Mean speed of sound: theory against experiment

### MoAlB MAB phase (Cmcm)
| source | value | notes |
|---|---|---|
| r2SCAN | 5.43 km/s | calculated |
| experiment | 5.364 km/s | layered orthorhombic MoAlB, ceramic, 300 K, resonant ultrasound spectroscopy |

### half-Heusler ScAuSn (F-43m)
| source | value | notes |
|---|---|---|
| r2SCAN | 2.68 km/s | calculated |
| experiment | 2.906 km/s | polycrystal |

### FeSiO3 (Pbca)
| source | value | notes |
|---|---|---|
| r2SCAN+U | 4.1 km/s | calculated |
| experiment | 4.026 km/s | measured elastic constants |

### hessite (Ag2Te)
| source | value | notes |
|---|---|---|
| r2SCAN | 1.55 km/s | calculated |
| experiment | 1.36 km/s | polycrystal, 98% dense, average of measured longitudinal and transverse speeds |

### Be2SiO4 (R-3)
| source | value | notes |
|---|---|---|
| r2SCAN | 6.56 km/s | calculated |
| experiment | 6.473 km/s | measured elastic constants |

### KCu4S3 (P4/mmm)
| source | value | notes |
|---|---|---|
| r2SCAN | 2.39 km/s | calculated |
| experiment | 2.208 km/s | polycrystal, ultrasonic measurement |

### NbFeSb (F-43m)
| source | value | notes |
|---|---|---|
| r2SCAN | 3.58 km/s | calculated |
| experiment | 3.473 km/s | polycrystal, 300 K, ultrasonic pulse-echo |

### kagome FeGe
| source | value | notes |
|---|---|---|
| r2SCAN | 3.33 km/s | calculated |
| experiment | 3.06 km/s | powder, 298 K, 57Fe nuclear inelastic scattering |